Computed values

KTO in Pm-3m, no. 221, +1.5% (001) biaxial strain / HSE06@PBE / calculated electronic band gap 3.8 eV; vs measured: unstrained KTaO3 (Pm-3m): band gap 3.6 eV (powder, diffuse reflectance absorption spectroscopy)